DFT results

[r²SCAN+rVV10] ZrW2O8 (0001) surface (P-3m1): γ_surf = 0.29 J m⁻²
[r2SCAN meta-GGA] LaTaN3 (Imma): computed energy band gap = 0.00 eV
[r2SCAN meta-GGA] Nb3Al2C (P4_132), Cl interstitial (remark: with the framework broken): Cl binding energy (one added atom) = -4.75 eV
[r2SCAN meta-GGA] Fe2AlB2 MAB phase (061) surface: work function Φ = 4.58 eV
[r2SCAN meta-GGA] B2 YIr: mean atomic volume = 19.9 Å3/atom; vs experiment: volume 19.65 Å³/atom (diffraction)
[r²SCAN+U] SrNiF6 (R-3m): formation energy from the elements = -2.65 eV/atom
[r2SCAN meta-GGA] IrVO5 (C2/c): shear modulus of elasticity = 47 GPa, Young's modulus (Y) = 113 GPa
[HSE06 hybrid DFT] Sr2Sc2(B2O5)(BO3)2 (P-1): computed energy band gap = 6.47 eV
[r2SCAN meta-GGA] Ta2Ge (112) surface (I4/mcm): work function Φ = 4.15 eV
[r²SCAN+rVV10] OsGa3 (P42/mnm), (111) surface (remark: may be polar): γ_surf = 1.68 J m⁻²
[a search for surface states (r²SCAN)] Cu4CdZnSn2S8 (P-42m): computed extension of empty surface states into the gap from the conduction band edge = 0.00 eV, computed band gap narrowing due to occupied surface states = 0.00 eV, computed total extent of surface states into the band gap = 0.00 eV
[r2SCAN meta-GGA] pyrochlore Bi2Os2O7 (100) surface: γ_surf = 0.88 J m⁻²
[r2SCAN meta-GGA] CdInAlO4 (010) surface (Cmcm): γ_surf = 1.31 J m⁻²
[r²SCAN+U] Ti2TaO6 (021) surface (C2/m): energy of adsorption E_ad of H bound to an anion = 0.02 eV
[HSE06 hybrid DFT] Ag8CrSb7S8 (P1): computed minimum direct band gap = 0.18 eV
[r²SCANh] BaPdS2 (Cmcm): computed minimum direct band gap = 1.14 eV, computed band-gap energy (incl. SOC) = 1.13 eV, density = 4.95 g/cm³
[r2SCAN meta-GGA] BaGa2GeS6 (P1): density = 3.80 g/cm³, energy above the convex hull of competing phases = -9 meV atom⁻¹, E_coh = 4.04 eV/atom; vs experiment: BaGa2GeS6 (trigonal, R3): density 3.902 g/cm³ (X-ray density)
[r²SCAN+U] β-FeMoO4: formation energy from the elements = -1.84 eV/atom; vs experiment: formation enthalpy -1060 kJ/mol (298 K, Kubaschewski's thermochemical tables)
[r2SCAN meta-GGA] Sm2Co15Ga2 (R-3m): density = 8.87 g/cm³, energy above the convex hull of competing phases = 83 meV atom⁻¹, DOS at the Fermi level = 0.65 per eV per atom
[r2SCAN meta-GGA] Ti4TaIr3 (Im-3m), (211) surface: γ_surf = 2.54 J m⁻²
[RPBE] Y2MgNi2 (P4/mbm), (201) surface: ΔE_H (RPBE) = -0.60 eV
[r2SCAN meta-GGA] HfTi3C4 (R-3m): mean atomic volume = 10.7 Å3/atom
[r2SCAN meta-GGA] WMn2Ni9 (P4/mmm): formation energy from the elements = -0.14 eV/atom
[r2SCAN meta-GGA] Ti5N2 (C2/c), single hafnium impurity atom: solution energy of Hf = 0.09 eV, hafnium solution energy E_sol at saturation = 0.18 eV, V(cell with one Hf solute) − V(pristine cell) = 4.2 Å3
[r2SCAN meta-GGA] Nd(OH)2Br (P2_1/m): self-trapped hole level depth = 1.48 eV, stabilisation energy of the self-trapped hole relative to the delocalised hole = 0.367 eV
[r2SCAN meta-GGA] Zn3FeSn4P16O48 (P2): density = 3.45 g/cm³, energy above the convex hull of competing phases = 70 meV atom⁻¹, E_coh = 5.06 eV/atom
[r2SCAN meta-GGA] MgW15Rh48 (Fmm2): mean atomic volume = 14.1 Å3/atom
[r2SCAN meta-GGA] YFe2Ge2 (I4/mmm): density = 6.87 g/cm³, energy above the convex hull of competing phases = -27 meV atom⁻¹, E_coh = 4.72 eV/atom, DOS at the Fermi level = 0.32 per eV per atom
[r2SCAN meta-GGA] orthorhombic perovskite SrPbO3: computed minimum direct band gap = 1.00 eV; vs experiment: band gap 1.76 eV (optical)
[G0W0 from r²SCAN (with r²SCAN's spin-orbit coupling added)] Zn5SeS4 (I-4): computed G0W0+SOC direct band gap = 3.38 eV, lowest direct bandgap relative to the fundamental bandgap (one-shot GW with spin-orbit interaction) = 0.00 eV
[r2SCAN meta-GGA] Sr2Ag2Al (Fdd2), (100) surface: γ_surf = 0.67 J m⁻²
[r2SCAN meta-GGA] Ti3V2Si3 (10-10) surface (P6_3/mcm): γ_surf = 2.52 J m⁻²